Relaxed structures from a DFT study of interstitial Ar in BeO (P63mc)

They can include metastable forms and reference structures, such as a clean host or a free molecule. Learned potentials proposed many of the starting structures, and made any amorphous part.

A periodic cell (ArBe52O52), relaxed in r2SCAN with forces of up to 0.58 eV/Å left:
105
Lattice="6.7271 6.991 0 -2.6908 9.3213 0 4.0363 2.3303 8.741" pbc="T T T"
Be 0.019 6.22 -0.001
Be 1.382 8.555 0.012
Be 0 10.866 0.004
Be 2.696 10.901 0.012
Be 5.394 10.882 0
Ar 5.443 6.219 0.715
O 0.014 6.221 1.643
O 5.391 10.885 1.644
O 1.36 3.893 1.65
O 4.044 3.929 1.663
O 2.742 6.207 1.654
O -1.357 8.53 1.666
O 1.378 8.549 1.655
O 4.084 8.537 1.662
O 6.703 8.528 1.665
O 0.001 10.871 1.656
O 2.696 10.897 1.654
O 4.047 13.25 1.657
Be 2.7 3.111 2.179
Be 1.361 5.456 2.176
Be 0.02 7.768 2.174
Be 2.735 7.76 2.186
Be -1.359 10.088 2.184
Be 1.358 10.104 2.177
Be 4.05 10.111 2.179
Be 6.736 10.105 2.169
Be 5.391 12.437 2.183
Be 2.705 12.466 2.179
Be 3.988 5.424 2.444
Be 4.102 14.726 2.448
Be 5.383 7.838 2.451
O 5.39 6.223 2.748
O 2.684 3.075 3.844
O 1.32 5.465 3.82
O 0.05 7.767 3.812
O 2.728 7.771 3.837
O 1.354 10.103 3.837
O 4.031 10.14 3.821
O 6.755 10.138 3.807
O 5.403 12.4 3.835
O 2.705 12.458 3.824
O 8.072 7.758 3.857
O 3.838 5.338 4.028
O 5.38 8.014 4.035
O 4.231 14.64 4.026
Be 1.339 3.925 4.323
Be 5.383 6.233 4.319
Be 1.377 8.518 4.32
Be -0.001 10.864 4.33
Be 2.717 10.915 4.319
Be 4.037 3.85 4.398
Be 2.634 6.223 4.436
Be 4.013 8.62 4.438
Be 6.747 8.632 4.401
Be 5.401 10.874 4.36
Be 4.084 13.153 4.437
Be 6.72 13.208 4.361
Be 5.458 15.502 4.4
O 1.365 8.496 5.948
O 2.756 10.897 5.947
O 4.096 3.887 6.008
O 5.402 6.236 6.025
O 9.433 8.548 6.046
O 6.723 8.6 6.01
O 5.404 10.88 6.023
O 8.055 10.935 5.954
O 6.721 13.219 6.024
O 5.416 15.507 6.009
O 2.676 6.229 6.074
O 4.005 8.578 6.075
O 4.05 13.169 6.073
Be 2.696 3.299 6.409
Be 7.932 7.689 6.419
Be 1.525 10.008 6.38
Be 4.063 5.461 6.542
Be 5.371 7.789 6.542
Be 4.041 14.739 6.54
Be 2.697 7.763 6.582
Be 4.072 10.12 6.571
Be 6.745 10.127 6.55
Be 2.71 12.417 6.564
Be 5.397 12.426 6.577
Be 8.056 12.463 6.569
Be 6.745 14.76 6.552
Be 9.433 8.554 7.659
O 1.528 10.007 7.933
O 7.941 7.696 7.972
O 9.412 10.275 7.963
O 6.728 5.417 8.208
O 4.059 5.457 8.207
O 2.712 7.759 8.222
O 5.382 7.776 8.205
O 4.085 10.116 8.22
O 6.762 10.11 8.203
O 2.68 12.411 8.215
O 5.4 12.436 8.223
O 8.062 12.458 8.216
O 6.742 14.789 8.208
Be 4.03 3.907 8.708
Be 5.395 6.222 8.738
Be 6.735 8.539 8.706
Be 2.719 10.853 8.712
Be 8.095 10.905 8.719
Be 5.366 15.547 8.709
Be 8.112 15.545 8.711

A periodic cell (ArBe52O52, charge +2), relaxed in r2SCAN with forces of up to 0.37 eV/Å left:
105
Lattice="6.7271 6.991 0 -2.6908 9.3213 0 4.0363 2.3303 8.741" pbc="T T T"
Ar 5.555 6.306 1.372
O 1.385 3.919 1.637
O 4.018 3.86 1.619
O -0.002 6.235 1.624
O 2.669 6.226 1.617
O -1.251 8.543 1.632
O 1.416 8.562 1.637
O 4.077 8.593 1.642
O 6.785 8.62 1.63
O 0.023 10.86 1.631
O 2.703 10.917 1.638
O 5.41 10.881 1.627
O 4.077 13.214 1.638
Be 2.674 3.043 2.171
Be 3.667 5.229 2.248
Be 1.29 5.466 2.17
Be 0.114 7.785 2.16
Be 2.739 7.776 2.178
Be -1.297 10.107 2.178
Be 1.379 10.111 2.167
Be 4.024 10.171 2.161
Be 6.788 10.177 2.159
Be 5.415 12.392 2.165
Be 2.697 12.457 2.177
Be 5.435 8.244 2.323
Be 4.472 14.557 2.326
O 4.609 5.758 3.385
O 2.635 2.996 3.845
O 1.223 5.459 3.821
O 2.733 7.746 3.826
O 0.061 7.78 3.811
O 8.103 7.76 3.84
O 5.484 7.91 3.841
O 1.371 10.099 3.835
O 4.051 10.11 3.807
O 6.739 10.137 3.804
O 5.355 12.435 3.814
O 2.677 12.457 3.824
O 4.207 14.767 3.845
O 3.47 5.12 3.911
Be 1.312 3.904 4.349
Be 1.391 8.547 4.344
Be 2.726 10.881 4.338
Be 3.982 3.688 4.421
Be 2.481 6.27 4.444
Be 5.645 6.368 4.375
Be 4.052 8.566 4.389
Be 6.805 8.631 4.38
Be 0.011 10.825 4.364
Be 5.389 10.892 4.359
Be 4.037 13.2 4.391
Be 6.671 13.222 4.37
Be 5.495 15.547 4.384
O 4.071 3.879 6.004
O 2.679 6.238 6.036
O 5.416 6.239 5.955
O 1.376 8.534 5.981
O 4.055 8.559 6.011
O 6.751 8.577 6
O 2.742 10.891 5.975
O 5.408 10.894 6.002
O 8.077 10.916 5.982
O 4.046 13.212 6.013
O 6.722 13.229 6.014
O 5.408 15.538 6.003
O 9.443 8.548 6.105
Be 2.694 3.232 6.481
Be 4.058 5.462 6.51
Be 8.008 7.729 6.491
Be 5.393 7.797 6.536
Be 1.477 10.05 6.46
Be 4.084 10.116 6.537
Be 6.744 10.131 6.542
Be 4.058 14.75 6.543
Be 6.752 14.766 6.548
Be 2.716 7.779 6.555
Be 2.723 12.43 6.55
Be 5.396 12.441 6.553
Be 8.058 12.459 6.561
Be 9.456 8.558 7.895
O 8.075 7.77 8.125
O 9.44 10.164 8.094
O 8.149 17.076 8.086
O 6.742 5.445 8.18
O 4.069 5.466 8.163
O 2.719 7.782 8.19
O 5.405 7.781 8.172
O 4.083 10.113 8.183
O 6.767 10.116 8.187
O 2.711 12.43 8.193
O 5.406 12.444 8.197
O 8.087 12.45 8.197
O 6.754 14.785 8.194
Be 4.077 3.925 8.682
Be 5.409 6.236 8.709
Be 4.061 8.561 8.709
Be 6.737 8.566 8.693
Be 2.749 10.879 8.691
Be 5.423 10.894 8.721
Be 8.095 10.905 8.702
Be 4.061 13.209 8.718
Be 6.744 13.229 8.724
Be 9.443 13.222 8.705
Be 5.395 15.536 8.694
Be 8.107 15.542 8.697

A periodic cell (ArBe52O52, charge +4), relaxed in r2SCAN with forces of up to 0.23 eV/Å left:
105
Lattice="6.7271 6.991 0 -2.6908 9.3213 0 4.0363 2.3303 8.741" pbc="T T T"
Ar 5.532 6.313 1.421
O 1.399 3.918 1.629
O 0.028 6.229 1.633
O 2.709 6.224 1.608
O -1.26 8.539 1.623
O 1.418 8.554 1.635
O 4.072 8.594 1.638
O 6.784 8.616 1.624
O 0.016 10.85 1.62
O 2.702 10.903 1.635
O 5.416 10.881 1.627
O 1.34 13.145 1.598
O 4.08 13.201 1.639
Be 3.787 5.241 2.008
Be 1.335 5.463 2.143
Be 0.117 7.784 2.15
Be 6.798 10.182 2.149
Be 2.671 3.029 2.15
Be 2.738 7.795 2.182
Be -1.301 10.101 2.171
Be 1.375 10.103 2.159
Be 4.026 10.174 2.157
Be 2.717 12.424 2.164
Be 5.436 12.388 2.156
Be 5.431 8.291 2.323
Be 4.489 14.538 2.311
O 4.519 5.662 3.413
O 2.639 2.985 3.825
O 1.338 5.459 3.809
O 0.047 7.771 3.807
O 2.736 7.756 3.84
O 8.086 7.751 3.832
O 5.458 7.9 3.83
O 1.366 10.1 3.83
O 4.057 10.116 3.805
O 6.745 10.143 3.799
O 2.682 12.438 3.817
O 5.39 12.444 3.808
O 4.133 14.762 3.822
O 3.56 5.155 4.195
Be 1.328 3.88 4.345
Be 1.381 8.565 4.345
Be -0.002 10.801 4.346
Be 2.733 10.859 4.336
Be 3.979 3.558 4.407
Be 5.645 6.423 4.386
Be 4.045 8.592 4.398
Be 6.797 8.635 4.374
Be 5.393 10.893 4.358
Be 4.035 13.181 4.39
Be 6.675 13.234 4.382
Be 5.478 15.552 4.381
Be 2.467 6.369 4.553
O 5.395 6.246 5.949
O 4.052 3.887 6.005
O 1.368 8.548 5.979
O 4.048 8.57 6.016
O 6.736 8.58 5.992
O 2.735 10.896 5.973
O 5.405 10.897 5.996
O 8.069 10.927 5.976
O 4.048 13.214 6.002
O 6.726 13.228 6.001
O 5.396 15.532 5.988
O 2.65 6.276 6.111
O 9.432 8.556 6.102
Be 2.654 3.223 6.479
Be 7.992 7.732 6.482
Be 5.382 7.811 6.542
Be 1.47 10.06 6.464
Be 4.084 10.124 6.541
Be 6.731 10.136 6.537
Be 2.753 12.422 6.549
Be 4.042 14.751 6.536
Be 6.753 14.772 6.545
Be 4.044 5.507 6.552
Be 2.707 7.816 6.594
Be 5.398 12.441 6.552
Be 8.047 12.464 6.592
Be 9.455 8.548 7.878
O 8.075 7.763 8.119
O 9.442 10.161 8.098
O 8.137 17.086 8.097
O 6.737 5.443 8.165
O 4.068 5.469 8.175
O 2.719 7.8 8.215
O 5.405 7.787 8.175
O 4.08 10.122 8.183
O 6.765 10.119 8.182
O 2.706 12.439 8.179
O 5.404 12.444 8.188
O 8.082 12.451 8.211
O 6.757 14.778 8.182
Be 4.077 3.92 8.692
Be 5.413 6.233 8.709
Be 4.065 8.56 8.719
Be 6.738 8.573 8.655
Be 2.743 10.87 8.689
Be 5.423 10.893 8.721
Be 8.09 10.907 8.705
Be 4.063 13.2 8.711
Be 6.739 13.217 8.728
Be 9.44 13.224 8.716
Be 5.398 15.503 8.653
Be 8.103 15.539 8.703

A periodic cell (ArBe52O52, charge -2), relaxed in r2SCAN with forces of up to 0.19 eV/Å left:
105
Lattice="6.7271 6.991 0 -2.6908 9.3213 0 4.0363 2.3303 8.741" pbc="T T T"
Be 0.062 1.562 0.03
Be 1.301 3.945 0
Be 2.612 6.218 0.024
Be -0.045 6.272 0.005
Be 1.61 8.455 0.034
Be 4.142 8.52 0.016
Be 5.354 10.896 0.024
Be 0.073 11.19 0.014
Be -0.33 9.176 0.134
Be 2.658 10.79 0.081
Ar -1.916 8.158 0.393
O 0.288 11.29 1.499
O 1.31 3.955 1.647
O 5.251 6.213 1.632
O -0.046 6.296 1.643
O 1.671 8.431 1.613
O 6.776 8.533 1.647
O 4.077 4.009 1.656
O 2.661 6.194 1.672
O 4.158 8.537 1.659
O -0.311 9.211 1.703
O 2.742 10.839 1.674
O 5.393 10.898 1.661
O 3.959 13.182 1.685
Be 1.116 10.064 2.116
Be 2.72 3.258 2.177
Be 1.295 5.482 2.189
Be 4 5.463 2.204
Be 2.856 7.727 2.213
Be 5.472 7.713 2.195
Be 0.196 7.836 2.218
Be 4.043 10.09 2.195
Be 6.749 10.084 2.179
Be 2.646 12.394 2.188
Be 5.323 12.484 2.185
Be 5.089 16.671 2.389
Be 3.896 14.875 2.455
O 2.668 3.167 3.823
O 1.3 5.453 3.842
O 0.006 7.735 3.826
O 2.718 7.753 3.85
O 1.288 10.076 3.817
O 6.704 10.11 3.835
O 5.338 12.431 3.844
O 3.964 5.447 3.869
O 5.362 7.757 3.874
O 8.037 7.844 3.909
O 4.014 10.089 3.863
O 2.621 12.367 3.869
O 3.803 14.618 4.043
Be 5.241 15.5 4.102
Be 1.321 8.522 4.335
Be -0.048 10.908 4.316
Be 1.324 3.897 4.362
Be 4.008 3.889 4.383
Be 2.646 6.218 4.391
Be 4.028 8.544 4.389
Be 6.702 8.553 4.393
Be 2.623 10.832 4.368
Be 5.364 10.879 4.358
Be 3.959 13.123 4.429
Be 6.683 13.213 4.38
Be 5.28 6.213 4.451
O 1.325 8.47 5.929
O 9.354 8.605 5.93
O 4.034 3.899 6.036
O 2.657 6.212 6.043
O 3.997 8.557 6.037
O 6.668 8.56 6.023
O 5.382 10.875 6
O 8.069 10.888 6.01
O 6.696 13.176 6.028
O 5.35 15.534 5.991
O 5.307 6.248 6.069
O 2.634 10.848 6.093
O 4.035 13.168 6.056
Be 2.695 3.099 6.536
Be 2.639 7.779 6.549
Be 8.04 7.751 6.528
Be 1.181 10.017 6.471
Be 6.743 10.092 6.536
Be 4.017 14.798 6.5
Be 3.998 5.445 6.59
Be 5.337 7.794 6.58
Be 4.04 10.106 6.563
Be 2.685 12.441 6.585
Be 5.37 12.406 6.569
Be 8.045 12.427 6.572
Be 6.661 14.762 6.553
O 7.338 16.66 7.842
O 6.685 5.598 8.129
O 4.001 5.464 8.229
O 2.614 7.806 8.206
O 5.292 7.809 8.221
O 7.857 7.799 8.188
O 4.296 10.124 8.175
O 6.865 10.077 8.169
O 9.488 10.052 8.185
O 5.341 12.341 8.245
O 8.075 12.399 8.221
O 2.831 12.66 8.187
O 6.573 14.56 8.228
Be 9.232 8.456 8.668
Be 7.855 15.419 8.701
Be 5.343 15.59 8.738

A periodic cell (ArBe52O52, charge -4), relaxed in r2SCAN with forces of up to 0.15 eV/Å left:
105
Lattice="6.7271 6.991 0 -2.6908 9.3213 0 4.0363 2.3303 8.741" pbc="T T T"
Be 2.582 6.245 0
Be 4.051 8.547 0.031
Be 1.416 8.574 0.02
Be 2.63 10.866 0.01
Ar -2.035 9.076 0.104
Be 4.42 13.496 0.143
Be -0.869 7.776 0.588
O 5.156 6.203 1.491
O 6.661 8.761 1.508
O 1.344 3.892 1.637
O 3.985 8.618 1.62
O 0.007 10.877 1.595
O 4.005 3.884 1.656
O 2.644 6.215 1.658
O 1.434 8.526 1.69
O 2.657 10.883 1.669
O 5.327 10.947 1.651
O 0.095 6.132 1.793
O 3.986 13.209 1.76
O -0.959 8.354 2.034
Be 2.667 3.059 2.127
Be 4.005 5.439 2.132
Be 6.681 10.149 2.138
Be 1.383 5.387 2.207
Be 5.85 7.488 2.233
Be 2.788 7.787 2.166
Be 1.308 10.098 2.162
Be 4.013 10.095 2.164
Be 2.683 12.454 2.156
Be 5.353 12.497 2.194
Be 0.265 7.625 2.418
Be 4.159 15.066 2.376
Be 5.13 16.818 2.367
O 2.677 3.098 3.793
O 4.057 5.446 3.804
O 2.726 7.755 3.833
O 1.345 10.089 3.846
O 6.714 10.095 3.817
O 1.384 5.393 3.861
O 5.362 7.785 3.898
O 8.108 7.778 3.949
O 4.021 10.114 3.852
O 2.675 12.414 3.858
O 5.406 12.411 3.857
O 0.111 7.688 4.006
O 4.061 14.724 3.969
Be 4.018 3.894 4.309
Be 2.715 6.199 4.35
Be 1.339 3.855 4.352
Be 5.408 6.229 4.373
Be 1.396 8.53 4.404
Be 6.715 8.529 4.372
Be 4.046 8.554 4.362
Be 0.003 10.885 4.362
Be 2.674 10.881 4.404
Be 5.377 10.87 4.368
Be 6.757 13.147 4.435
Be 4.062 13.19 4.354
Be 5.425 15.512 4.432
O 3.968 3.929 5.912
O 2.671 6.197 5.964
O 5.363 6.231 6.03
O 1.356 8.512 5.972
O 3.998 8.564 6.025
O 6.68 8.565 6.02
O 9.375 8.592 5.971
O 5.372 10.874 6.006
O 8.038 10.871 5.985
O 4.107 13.216 5.954
O 6.731 13.165 6.044
O 5.387 15.552 6.047
O 2.652 10.909 6.082
Be 2.667 3.131 6.519
Be 4.017 5.465 6.542
Be 2.645 7.742 6.522
Be 2.689 12.574 6.47
Be 5.334 7.792 6.575
Be 8.034 7.782 6.554
Be 1.224 10.031 6.559
Be 4.018 10.131 6.606
Be 6.71 10.103 6.562
Be 5.374 12.424 6.569
Be 8.055 12.417 6.564
Be 4.025 14.772 6.597
Be 6.72 14.764 6.653
O 2.724 13.187 7.85
O 7.491 16.721 7.969
O 2.572 7.634 8.08
O 9.37 10.17 8.111
O 3.921 5.619 8.16
O 6.748 5.622 8.226
O 5.288 7.802 8.206
O 7.869 7.817 8.155
O 4.259 10.122 8.182
O 6.751 10.12 8.195
O 5.327 12.409 8.203
O 8.014 12.405 8.194
O 6.521 14.589 8.183
Be 4.015 4.131 8.657
Be 5.346 6.281 8.719
Be 3.798 8.497 8.718
Be 9.229 8.456 8.663
Be 9.302 13.227 8.734
Be 4.019 13.356 8.698
Be 5.412 15.568 8.721

A periodic cell (ArBe52O52, charge -3, net moment 1 μB), relaxed in r2SCAN with forces of up to 0.14 eV/Å left:
105
Lattice="6.7271 6.991 0 -2.6908 9.3213 0 4.0363 2.3303 8.741" pbc="T T T"
Be 0.078 1.571 0.029
Be 1.304 3.951 0.003
Be 2.615 6.231 0.019
Be -0.036 6.288 0.026
Be 1.644 8.488 0.009
Be 4.158 8.515 0.035
Be 5.359 10.908 0.031
Be 0.084 11.168 -0.001
Be 2.657 10.789 0.089
Be -0.312 9.144 0.194
Ar -1.953 8.199 0.398
O 1.833 8.621 1.497
O 0.291 11.246 1.491
O 1.324 3.968 1.645
O 4.048 4 1.648
O 5.241 6.189 1.594
O -0.054 6.275 1.643
O 6.82 8.576 1.633
O 3.911 13.107 1.594
O 2.651 6.231 1.659
O 4.236 8.53 1.666
O 2.774 10.87 1.67
O 5.408 10.901 1.659
O -0.285 9.151 1.757
Be 1.132 9.967 2.1
Be 2.718 3.229 2.16
Be 1.285 5.524 2.182
Be 3.998 5.47 2.182
Be 5.552 7.655 2.202
Be 2.847 7.781 2.175
Be 4.061 10.09 2.177
Be 6.752 10.107 2.172
Be 2.638 12.385 2.159
Be 5.287 12.535 2.179
Be -0.523 7.735 2.409
Be 5.11 16.713 2.407
Be 4.073 14.87 2.518
O 2.672 3.156 3.816
O 1.3 5.45 3.841
O 2.713 7.76 3.831
O 1.297 10.071 3.821
O 6.709 10.109 3.837
O 3.96 5.45 3.859
O 0.006 7.716 3.926
O 5.357 7.763 3.896
O 8.043 7.832 3.934
O 4.018 10.089 3.859
O 2.625 12.379 3.86
O 5.326 12.42 3.858
O 3.795 14.651 4.086
Be 5.261 15.488 4.213
Be 1.332 3.896 4.35
Be 1.324 8.511 4.312
Be -0.033 10.9 4.313
Be 4.012 3.893 4.37
Be 2.641 6.226 4.371
Be 5.269 6.226 4.447
Be 4.022 8.548 4.377
Be 6.699 8.549 4.394
Be 2.629 10.835 4.35
Be 5.36 10.874 4.355
Be 3.958 13.139 4.425
Be 6.682 13.192 4.401
O 1.336 8.468 5.926
O 9.36 8.603 5.93
O 4.037 3.902 6.032
O 2.657 6.212 6.033
O 3.997 8.562 6.035
O 6.67 8.557 6.022
O 5.386 10.869 5.998
O 8.079 10.889 5.999
O 6.702 13.161 6.037
O 5.345 15.536 6.009
O 5.298 6.255 6.075
O 2.637 10.85 6.09
O 4.033 13.17 6.054
Be 2.701 3.098 6.537
Be 2.644 7.781 6.549
Be 8.041 7.755 6.536
Be 1.189 10.009 6.466
Be 6.755 10.09 6.526
Be 4.003 14.796 6.505
Be 3.996 5.45 6.588
Be 5.333 7.799 6.582
Be 4.042 10.109 6.569
Be 2.692 12.436 6.589
Be 5.368 12.405 6.566
Be 8.051 12.423 6.578
Be 6.67 14.753 6.551
O 7.338 16.658 7.831
O 6.679 5.591 8.13
O 6.885 10.07 8.135
O 4.006 5.469 8.221
O 2.623 7.81 8.192
O 5.297 7.814 8.218
O 7.856 7.79 8.18
O 4.295 10.13 8.178
O 9.505 10.053 8.175
O 5.34 12.364 8.206
O 8.084 12.397 8.222
O 2.842 12.644 8.189
O 6.559 14.558 8.204
Be 9.23 8.448 8.678
Be 7.846 15.406 8.694
Be 5.337 15.582 8.736

A periodic cell (ArBe52O52, charge -1, net moment 1 μB), relaxed in r2SCAN with forces of up to 0.20 eV/Å left:
105
Lattice="6.7271 6.991 0 -2.6908 9.3213 0 4.0363 2.3303 8.741" pbc="T T T"
Be 0.049 1.562 0.009
Be 2.607 6.217 0.017
Be -0.046 6.269 0.005
Be 1.599 8.454 0.027
Be 4.134 8.523 0.005
Be 5.351 10.899 0.017
Be 0.057 11.174 0.022
Be -0.341 9.16 0.139
Be 2.654 10.787 0.075
Ar -1.936 8.147 0.451
O 0.223 11.249 1.53
O 1.304 3.954 1.645
O 5.25 6.214 1.638
O 1.657 8.44 1.616
O 6.765 8.539 1.647
O 4.061 3.992 1.652
O 2.659 6.194 1.666
O -0.047 6.294 1.652
O 4.143 8.541 1.651
O -0.363 9.157 1.742
O 2.714 10.841 1.677
O 5.38 10.899 1.66
O 3.943 13.184 1.697
Be 1.143 10.061 2.13
Be 2.706 3.249 2.18
Be 1.297 5.476 2.191
Be 3.982 5.455 2.203
Be 2.847 7.727 2.211
Be 5.431 7.739 2.186
Be 0.232 7.819 2.228
Be 4.029 10.094 2.195
Be 6.735 10.106 2.18
Be 2.627 12.385 2.195
Be 5.329 12.469 2.186
Be 3.809 14.76 2.363
Be 5.144 16.848 2.353
O 2.665 3.156 3.824
O 1.31 5.455 3.842
O -0.006 7.741 3.84
O 2.721 7.751 3.845
O 1.291 10.08 3.82
O 6.708 10.105 3.833
O 5.348 12.431 3.839
O 3.998 5.442 3.864
O 5.368 7.762 3.855
O 8.018 7.784 3.9
O 4.014 10.093 3.858
O 2.64 12.392 3.87
O 3.93 14.695 3.956
Be 1.338 8.521 4.339
Be -0.046 10.904 4.317
Be 5.343 15.515 4.346
Be 1.327 3.899 4.365
Be 4.01 3.886 4.384
Be 2.663 6.215 4.391
Be 5.32 6.223 4.423
Be 4.027 8.547 4.387
Be 6.692 8.556 4.397
Be 2.633 10.843 4.378
Be 5.362 10.879 4.362
Be 3.99 13.155 4.41
Be 6.693 13.202 4.386
O 1.331 8.466 5.928
O 9.344 8.6 5.923
O 4.033 3.897 6.031
O 2.666 6.209 6.039
O 5.331 6.237 6.043
O 4.007 8.555 6.034
O 6.673 8.557 6.019
O 5.38 10.88 6.002
O 8.066 10.888 6.009
O 4.032 13.193 6.038
O 6.696 13.178 6.033
O 5.363 15.534 6.004
O 2.635 10.853 6.09
Be 2.691 3.101 6.527
Be 2.651 7.776 6.543
Be 8.041 7.769 6.547
Be 1.189 10.02 6.46
Be 6.74 10.096 6.535
Be 4.01 14.792 6.524
Be 4.006 5.444 6.578
Be 5.342 7.789 6.576
Be 4.04 10.106 6.559
Be 2.684 12.441 6.575
Be 5.364 12.411 6.565
Be 8.049 12.424 6.568
Be 6.686 14.75 6.57
O 7.345 16.674 7.831
O 6.684 5.586 8.14
O 3.999 5.46 8.222
O 2.61 7.81 8.203
O 5.29 7.804 8.218
O 7.859 7.792 8.191
O 4.275 10.126 8.178
O 6.857 10.078 8.168
O 9.482 10.051 8.18
O 8.071 12.402 8.219
O 2.819 12.636 8.19
O 6.575 14.564 8.23
O 5.326 12.346 8.253
Be 9.23 8.465 8.649
Be 5.33 6.273 8.74
Be 7.857 15.421 8.676
Be 5.339 15.583 8.738

A periodic cell (ArBe52O52, charge +1, net moment 1 μB), relaxed in r2SCAN with forces of up to 0.19 eV/Å left:
105
Lattice="6.7271 6.991 0 -2.6908 9.3213 0 4.0363 2.3303 8.741" pbc="T T T"
Ar 5.582 6.34 1.264
O 1.377 3.913 1.638
O 4.005 3.861 1.633
O -0.01 6.238 1.616
O 2.668 6.215 1.629
O -1.259 8.537 1.636
O 1.416 8.555 1.636
O 4.079 8.588 1.642
O 6.778 8.618 1.634
O 0.02 10.846 1.624
O 2.701 10.914 1.641
O 5.404 10.886 1.626
O 4.067 13.221 1.64
Be 2.679 3.041 2.178
Be 1.293 5.472 2.174
Be 0.106 7.781 2.166
Be 2.747 7.751 2.188
Be -1.302 10.102 2.182
Be 1.379 10.103 2.17
Be 4.026 10.166 2.166
Be 6.782 10.176 2.166
Be 5.407 12.402 2.168
Be 2.678 12.473 2.185
Be 5.427 8.203 2.337
Be 4.421 14.576 2.341
Be 3.678 5.236 2.418
O 4.788 5.842 3.222
O 2.627 2.925 3.83
O 1.154 5.489 3.803
O 2.741 7.744 3.832
O 8.095 7.743 3.843
O 0.066 7.788 3.814
O 1.379 10.085 3.836
O 4.051 10.117 3.81
O 6.749 10.152 3.805
O 5.337 12.432 3.816
O 2.675 12.455 3.826
O 5.493 7.959 3.869
O 4.256 14.743 3.877
O 3.314 5.03 3.95
Be 1.352 3.933 4.322
Be 5.628 6.357 4.331
Be 1.404 8.531 4.338
Be 2.725 10.891 4.332
Be 3.963 3.731 4.404
Be 2.505 6.228 4.427
Be 4.057 8.566 4.388
Be 6.814 8.648 4.383
Be 0.013 10.798 4.359
Be 5.397 10.896 4.355
Be 4.028 13.202 4.395
Be 6.648 13.233 4.37
Be 5.502 15.542 4.394
O 4.082 3.874 6.012
O 2.674 6.248 6.047
O 5.42 6.244 5.952
O 1.378 8.528 5.977
O 4.055 8.562 6.017
O 6.758 8.584 6.005
O 2.747 10.888 5.971
O 5.411 10.893 6.005
O 8.08 10.926 5.97
O 4.046 13.207 6.025
O 6.713 13.235 6.021
O 5.415 15.539 6.014
O 9.446 8.541 6.106
Be 1.484 10.043 6.446
Be 2.699 3.241 6.456
Be 4.059 5.464 6.483
Be 8.005 7.727 6.496
Be 5.398 7.793 6.533
Be 4.086 10.115 6.538
Be 6.753 10.134 6.54
Be 2.719 12.429 6.548
Be 4.053 14.754 6.539
Be 2.718 7.776 6.556
Be 5.395 12.442 6.557
Be 8.061 12.465 6.554
Be 6.752 14.769 6.557
Be 9.462 8.563 7.875
O 8.074 7.769 8.116
O 1.439 10.074 8.058
O 9.435 10.186 8.061
O 6.741 5.444 8.183
O 4.069 5.468 8.161
O 2.718 7.783 8.194
O 5.408 7.781 8.176
O 4.087 10.114 8.185
O 6.772 10.115 8.191
O 2.706 12.427 8.197
O 5.406 12.441 8.201
O 8.082 12.456 8.199
O 6.753 14.788 8.203
Be 4.071 3.931 8.678
Be 5.408 6.235 8.716
Be 4.063 8.559 8.712
Be 6.746 8.557 8.721
Be 2.749 10.875 8.693
Be 5.429 10.889 8.727
Be 8.097 10.91 8.701
Be 4.058 13.208 8.72
Be 6.741 13.232 8.733
Be 9.445 13.223 8.706
Be 5.389 15.546 8.726
Be 8.107 15.544 8.702

A periodic cell (ArBe52O52, charge +3, net moment 1 μB), relaxed in r2SCAN with forces of up to 0.24 eV/Å left:
105
Lattice="6.7271 6.991 0 -2.6908 9.3213 0 4.0363 2.3303 8.741" pbc="T T T"
Ar 5.53 6.298 1.391
O 1.392 3.921 1.636
O 4.03 3.856 1.618
O 0.001 6.238 1.622
O 2.677 6.236 1.614
O -1.26 8.544 1.63
O 1.41 8.561 1.634
O 4.073 8.595 1.638
O 6.783 8.616 1.631
O 0.022 10.859 1.627
O 2.704 10.91 1.637
O 5.413 10.882 1.625
O 4.079 13.209 1.637
Be 1.288 5.469 2.148
Be 2.673 3.034 2.151
Be 3.651 5.214 2.182
Be 0.108 7.788 2.151
Be 2.73 7.795 2.167
Be -1.298 10.106 2.169
Be 1.375 10.109 2.16
Be 4.027 10.172 2.155
Be 6.789 10.178 2.152
Be 2.711 12.438 2.161
Be 5.421 12.392 2.159
Be 5.43 8.257 2.31
Be 4.477 14.551 2.309
O 4.603 5.72 3.486
O 2.651 3.017 3.839
O 1.259 5.453 3.815
O 0.048 7.775 3.809
O 2.728 7.753 3.826
O 8.098 7.762 3.839
O 5.455 7.879 3.831
O 1.369 10.105 3.833
O 4.054 10.111 3.806
O 6.734 10.129 3.802
O 5.368 12.439 3.813
O 2.686 12.453 3.816
O 4.164 14.764 3.833
O 3.454 5.122 3.859
Be 1.38 8.563 4.344
Be 2.732 10.872 4.342
Be 1.304 3.892 4.358
Be 4.04 8.581 4.396
Be 6.806 8.628 4.382
Be 0.014 10.815 4.372
Be 5.388 10.892 4.362
Be 4.043 13.183 4.401
Be 6.667 13.23 4.379
Be 5.497 15.554 4.388
Be 4.01 3.614 4.452
Be 2.44 6.333 4.485
Be 5.68 6.394 4.455
O 4.07 3.892 5.996
O 2.688 6.241 6.032
O 5.42 6.245 5.988
O 1.382 8.534 5.976
O 4.057 8.561 6.01
O 6.743 8.574 5.994
O 2.742 10.891 5.975
O 5.411 10.893 6
O 8.079 10.917 5.978
O 4.048 13.213 6.013
O 6.732 13.228 6.008
O 5.404 15.536 5.996
O 9.442 8.552 6.094
Be 2.69 3.234 6.487
Be 4.063 5.469 6.535
Be 8.006 7.731 6.489
Be 1.478 10.051 6.462
Be 4.086 10.119 6.541
Be 6.743 10.132 6.543
Be 6.758 14.768 6.543
Be 2.724 7.79 6.567
Be 5.391 7.809 6.559
Be 2.731 12.427 6.555
Be 5.4 12.438 6.55
Be 8.06 12.454 6.569
Be 4.065 14.744 6.559
Be 9.456 8.557 7.894
O 8.075 7.768 8.118
O 9.443 10.16 8.095
O 8.145 17.08 8.087
O 6.75 5.442 8.184
O 4.071 5.464 8.17
O 2.717 7.784 8.192
O 5.407 7.788 8.184
O 4.08 10.116 8.182
O 6.766 10.121 8.184
O 2.71 12.432 8.187
O 5.408 12.445 8.188
O 8.088 12.453 8.194
O 6.757 14.781 8.183
Be 4.077 3.92 8.685
Be 5.414 6.236 8.705
Be 4.057 8.566 8.706
Be 6.741 8.575 8.678
Be 2.746 10.882 8.687
Be 5.419 10.898 8.715
Be 8.095 10.909 8.697
Be 4.063 13.204 8.714
Be 6.742 13.226 8.722
Be 9.444 13.223 8.707
Be 5.404 15.53 8.679
Be 8.105 15.543 8.693
